DFT-PBE gives CoRh in P4/mmm a net moment of 0.95 μB per atom.
DFT-r2SCAN predicts that strontium hafnium oxide (SrHfO3) in Pm-3m (at 20 GPa) has a mean electron mass of 0.45 electron masses.
GLLB-SC predicts that a two-dimensional (2D) nanosheet of ordered InCl0.5Br0.5 has a calculated band gap of 4.18 eV.
DFT-r2SCAN gives wurtzite aluminum monophosphide (uniaxial strain ∥ [11-20]: +2%) a calculated band gap of 2.00 eV. In the lab, unstrained AlP (zinc blende, F-43m) shows a band gap of 2.43 eV (298 K).
DFT-PBE predicts that Ni2InSb in P4/mmm has a calculated band gap of 0.00 eV.
DFT-PBEsol predicts that ordered ZrGe0.5Si0.5S4 in Pmmm has a density of 3.616 g/cm³, a mean distance to the nearest neighbour of 2.384 Å, a lattice constant a of 3.498 Å, a lattice constant b of 8.316 Å, a lattice constant c of 8.519 Å and a mean distance from the S site to its first shell of neighbours of 2.450 Å.
DFT (LDA) predicts that thallium monoselenide (TlSe) in I4/mcm has a bulk modulus of 35 GPa. Experiment gives it a bulk modulus of 26.8 GPa (TlSe type (TlSe I), polycrystal, 298 K, high-pressure X-ray diffraction).
PET-OMat-S (machine-learned potential) predicts that ordered Cs0.5Na0.5SnCl3 in P4/mmm (remark: without LO-TO splitting) has a top optical phonon of 232 cm⁻¹.
DFT-r2SCAN predicts that ordered Hf0.6Zr0.4N in R-3m (at 12 GPa) has a volume of 11.3 Å³ per atom.
PBE+D3 predicts that P2Se3 in R-3m (remark: without LO-TO splitting) has a top optical phonon of 363 cm⁻¹.
DFT-r2SCAN gives ordered Ba0.5Sr0.5Bi2O6 in P2/m a calculated smallest direct gap of 1.583 eV.
DFT (LDA) gives ordered Sn0.125Si0.875 in R3 (-4.5% (11-20) biaxial strain) a calculated band gap of 0.00 eV.
PET-OMAD-S (machine-learned potential) predicts that ferroelectric lithium metaniobate (uniaxial strain ∥ [11-20]: -1.5%, transverse dimensions constant) (remark: without LO-TO splitting) has a top optical phonon of 869 cm⁻¹. As measured, unstrained LiNbO3 (R-3) has a highest zone-centre phonon of 738 cm⁻¹ (powder, Raman scattering).
RPBE gives K2NiF4-type distrontium titanate (remark: doubtful: it includes the strain energy of another functional's geometry) an energy of formation of -3.10 eV per atom. Experiment gives it a formation enthalpy of -2288 kJ/mol (298 K, Kubaschewski's thermochemical tables).
DFT-PBEsol gives LuScTa2O8 in P2 a calculated band gap of 4.15 eV.
PBE+D3 predicts that In2GaAs3 in Imm2 has a volume of 27.1 Å³ per atom.
DFT-PBEsol predicts that Cu2CoSiS4 in I-42m (+0.8% (001) biaxial strain) (remark: doubtful) has a mean in-plane stress, positive in tension of 0.892 GPa.
DFT-PBEsol predicts that Ge4WZrO8 in P2/m has a volume of 13.7 Å³ per atom.
MACE-MPA-0 (machine-learned potential) gives luzonite-type In0.25Ga0.75As a bulk modulus of 56 GPa.
CHGNet 0.3.0 (machine-learned potential) predicts that ordered Hf0.5Zr0.5O2 in I4_1md has a volume of 13.0 Å³ per atom.
DFT-PBE gives MnCo6Ni5 in P3m1 a volume of 10.9 Å³ per atom.
PET-OMat-S (machine-learned potential) predicts that a two-dimensional (2D) nanosheet of Nb2CS2 (uniaxial strain of +2% parallel to the shortest primitive vector) has an energy relative to the unstrained cell of 4.134 meV/atom and a uniaxial stress, positive in tension of 3.499 N/m.
WC gives Fe2Pt3PdNi2 in Pmm2 a net moment of 1.16 μB per atom.
DFT-PBEsol predicts that ordered Cd0.5Zn0.5S0.5Se0.5 in P3m1 (ε_biax = -3% in the (0001) plane, all other strains zero) has a mean electron mass of 0.09 electron masses.